InGa2Sc3N6 (Amm2, #38) | HSE06 hybrid DFT | computed smallest direct gap: 1.429 eV
KB2AsO6 (R-3, #148) | SCAN | volume: 11 Å³ per atom
SrCaY4O8 (F-43m, #216), -2.4% biaxial strain parallel to (001), zero out-of-plane strain | DFT (PBEsol) | mean electron mass: 0.68 electron masses
PdSe (P6_3/mmc, #194) | r2SCAN+rVV10 | volume: 18 Å³ per atom [observed: PdSe (P42/mbc): volume 19.50 Å³/atom (153 K, diffraction)]
IrCuC4 (Cmmm, #65) | DFT (PBEsol) | density of states within about 0.2 eV of the Fermi level: 0.487 states/eV per atom
CrPt3Se8 (C2/m) | HSE06 hybrid DFT | computed band gap: 0.0 eV
Sn3SeTe2 (P-3m1, #164), +1% uniaxial strain parallel to [0001] | PET-OMAD-S (machine-learned potential) | volume: 29 Å³ per atom
NaLaHf2O6 (P4/mmm) | r2SCAN meta-GGA (remark: doubtful) | hole mass (harmonic mean over directions): 1.385 m_e
Ba2UMnS6 (Fm-3m, #225), uniaxial [110] strain of +1.5%, laterally clamped | LDA+U | computed band gap: 0.3 eV
FePdNi (C2/m) | DFT (PBEsol) | density of states within about 0.2 eV of the Fermi level: 0.750 states/eV per atom | spin polarisation near the Fermi level: -58.18 % | shear modulus (Hill average): 78.69 GPa | Young's modulus (Hill average): 209.4 GPa | largest spin moment on one atom: 2.873 μB | Poisson's ratio (Hill average): 0.331
CdZn3SSe3 (Cm, #8) | PET-OMat-S (machine-learned potential) | volume: 24 Å³ per atom
WPtS2Se2 (Pm) | rev-vdW-DF2 | density: 8.454 g/cm³ | mean distance to the nearest neighbour: 2.442 Å | lattice constant a: 5.720 Å | lattice constant b: 3.413 Å | lattice constant c: 6.046 Å | β of the conventional cell: 90.08 °